Computed values

Task: estimate the DFT-PBE result for BaSnZr2O6 (Cmcm).
Answer: volume 15.0 Å^3/atom

Task: estimate the PET-OMat-S (machine-learned potential) result for LiCaAlF6 (P-31c) (+0.75% biaxial strain in the (0001) plane).
Answer: volume 12.2 Å^3/atom
Experiment gives unstrained LiCaAlF6 (P-31c) a volume of 11.63 Å³/atom (diffraction).